{"compound": "Li7Mn5O12", "space_group": "P2/m, #10", "system": "-2% (100) biaxial strain", "method": "DFT-PBEsol", "volume per atom [Å^3/atom]": 8}
{"compound": "Y3Au2Cu3", "space_group": "P-62m", "method": "PET-OMat-S (machine-learned potential)", "volume per atom [Å^3/atom]": 21}
{"compound": "BaMnAs", "space_group": "P4/nmm, #129", "method": "rev-vdW-DF2", "volume per atom [Å^3/atom]": 26}
{"compound": "NbVN2", "space_group": "P-6m2, #187", "method": "vdW-DF", "volume per atom [Å^3/atom]": 10}
{"compound": "Ni2Pd2Au3In2", "space_group": "P1, #1", "system": "atomic ordering with P1 symmetry", "method": "MACE-MPA-0 (machine-learned potential)", "volume per atom [Å^3/atom]": 16}
{"compound": "ZrSn2PtSe8", "space_group": "P2/m", "method": "HSE06+D3", "volume per atom [Å^3/atom]": 26}
{"compound": "Ti4VGe3", "space_group": "I4/mcm", "system": "-1.2% uniaxial strain along [110]", "method": "DFT (r2SCAN)", "volume per atom [Å^3/atom]": 15}
{"compound": "Au2Ga", "space_group": "Fm-3m, #225", "method": "OFR2", "volume per atom [Å^3/atom]": 18, "measured": "Au2Ga (Cmc21): volume = 16.81 Å³/atom (diffraction)"}
{"compound": "Pb5S2Se2Te", "space_group": "R3m", "method": "DFT-PBEsol", "volume per atom [Å^3/atom]": 28}
{"compound": "FeIrO4", "space_group": "I41md, #109", "method": "hybrid DFT (HSE06)", "volume per atom [Å^3/atom]": 10}
{"compound": "Ga6AlBN4As4", "space_group": "P1, #1", "method": "vdW-DF2", "remark": "doubtful: this method may have relaxed the cell to another structure than the given one", "volume per atom [Å^3/atom]": 18}
{"compound": "FrCsPtH2", "space_group": "P4/mmm, #123", "method": "hybrid DFT (HSE06)", "volume per atom [Å^3/atom]": 28}
{"compound": "Y3Ir", "space_group": "Cmcm, #63", "system": "pressurized to 8 GPa", "method": "DFT-PBEsol", "volume per atom [Å^3/atom]": 23}
{"compound": "Bi2Se2Te", "space_group": "R3m, #160", "method": "r2SCAN+D3(BJ)", "volume per atom [Å^3/atom]": 31, "measured": "Bi2Se2Te (R-3m): volume = 29.43 Å³/atom (diffraction)"}
{"compound": "MnNi6Zn", "space_group": "P4/mmm, #123", "method": "DFT (r2SCAN)", "volume per atom [Å^3/atom]": 11}
{"compound": "cubic perovskite BaNbO3", "space_group": "Pm-3m, #221", "system": "-0.5% (111) biaxial strain", "method": "DFT-PBEsol", "volume per atom [Å^3/atom]": 14, "measured": "unstrained BaNbO3 (Pm-3m): volume = 13.18 Å³/atom (diffraction)"}